DFT results

Formula  Space group  System  expt.  Theory  Remark  Result
Rh2Ni3Al10  P4/mmm  +4.5% (001) biaxial strain, out-of-plane dimension fixed  -  DFT (PBEsol)  -  mean distance to the nearest neighbour 2.546 Å; shortest distance from Ni to its first shell of neighbours 2.523 Å; longest distance from Ni to its first shell of neighbours 2.709 Å
CO2  P6_222  -  CO2 (Pa-3): volume 14.82 Å³/atom (150 K, diffraction)  DFT (PBEsol)  -  volume 8.1 Å³/atom
Fe2Co2PtNi  P4mm  +1.2% isotropic strain within the (001) plane  -  DFT (PBE)  -  density of states within about 0.2 eV of the Fermi level 0.699 states/eV per atom; spin polarisation near the Fermi level -58.41 %; largest spin moment on one atom 2.813 μB; energy relative to the unstrained cell 1.611 meV/atom; mean in-plane stress, positive in tension 1.879 GPa
L12-ordered Au3Cu  -  -  -  optB88-vdW  doubtful  density of states within about 0.2 eV of the Fermi level 0.263 states/eV per atom
Sn2VSe6  -  nanosheet, ε_biax = +0.75% in plane  -  DFT (PBE)  -  mean distance to the nearest neighbour 2.607 Å; height between the outermost atoms 3.274 Å; shortest distance from Se to its first shell of neighbours 2.504 Å; longest distance from Se to its first shell of neighbours 2.792 Å
HgZn5Se6  Pm  -1% isotropic strain within the (001) plane  -  DFT (PBEsol)  -  calculated band gap 0.58 eV
H4FePtO4  P2/m  -  -  HSE06 hybrid DFT  -  net magnetic moment 0.20 μB/atom
CaMnO3  P6_3/mmc  -  -  DFT-LDA  not the ground state  lattice constant a 5.212 Å; lattice constant c 8.899 Å; density 4.537 g/cm³; mean distance to the nearest neighbour 1.993 Å; shortest distance from Mn to another atom 1.819 Å
Mg3V2As3  R32  -  -  PET-OMat-S (machine-learned potential)  -  formation energy -0.04 eV/atom
ordered Ba0.5Sr0.5TiO3  P4/mmm  -  Ba0.5Sr0.5TiO3 (alloy, Pm-3m): smallest direct gap 3.96 eV (film, optical transmittance)  PBE+U  -  calculated smallest direct gap 2.496 eV
Cu2IrGa  Fm-3m  -  -  DFT-LDA  -  volume 12.5 Å³/atom
ordered Cd0.75Zn0.25S0.25Se0.75  Cm  +3% (001) biaxial strain, out-of-plane dimension fixed  -  DFT (PBEsol)  -  mean distance to the nearest neighbour 2.559 Å; shortest distance from Zn to its first shell of neighbours 2.496 Å; longest distance from Zn to its first shell of neighbours 2.517 Å
ordered In0.4Ga0.6As  R3m  -  -  DFT (PBE)  -  lattice constant a 4.193 Å; lattice constant c 51.46 Å; density 5.172 g/cm³; mean distance to the nearest neighbour 2.525 Å
GaAlSb2  Cm  -  -  r2SCAN meta-GGA  -  density 4.832 g/cm³; mean distance to the nearest neighbour 2.661 Å; lattice constant a 22.54 Å; lattice constant b 4.347 Å; lattice constant c 7.160 Å; β of the conventional cell 90.00 °
ordered Sn0.5Ge0.5Se  R-3m  +0.5% isotropic strain within the (0001) plane  -  r2SCAN meta-GGA  -  energy relative to the unstrained cell 0.356 meV/atom; mean in-plane stress, positive in tension 0.461 GPa
ordered W0.5Mo0.5SSe  Pm  -3% isotropic strain within the (001) plane  W0.5Mo0.5SSe (alloy, P63/mmc): optical gap 1.74 eV (nanostructure, UV-Vis absorbance)  GFN1-xTB (tight binding)  doubtful: it relaxed to a cell whose proportions differ from the given one's by over 8%  calculated band gap 1.35 eV
Cu2GaN2I  I-4m2  -  -  DFT (PBE)  -  density of states within about 0.2 eV of the Fermi level 0.376 states/eV per atom
HgSiNP  P3m1  -  -  r2SCAN+rVV10  -  calculated smallest direct gap 0.290 eV
tetragonal BiOI  -  +0.8% isotropic strain within the (001) plane  -  PBE+D3(BJ)  -  energy relative to the unstrained cell 1.116 meV/atom; mean in-plane stress, positive in tension 0.978 GPa
LuNbO4  P-4m2  -  -  mBJ  -  calculated smallest direct gap 2.618 eV
MnSe2  Pa-3  -  MnSe2 (pyrite, Pa-3): ordered moment 5 μB (for Mn)  revPBE  -  density of states within about 0.4 eV of the Fermi level 0.694 states/eV per atom; spin polarisation near the Fermi level -80.09 %; largest spin moment on one atom 1.193 μB
Si  C2/m  +2.4% uniaxial deformation along [100]  unstrained Si (Fd-3m): highest zone-centre phonon 520 cm⁻¹ (Raman scattering)  DFT (PBEsol)  without LO-TO splitting  highest zone-center phonon frequency 528 cm-1
Li2MgMnPd4  R-3m  -2.4% isotropic strain within the (0001) plane  -  DFT (PBEsol)  -  volume 13.5 Å³/atom
SiGe3C4  P-43m  +2% uniaxial strain along [001]  -  r2SCAN+D3(BJ)  -  hole mass (harmonic mean over directions) 0.441 m_e; energy relative to the unstrained cell 4.302 meV/atom; uniaxial stress, positive in tension 6.167 GPa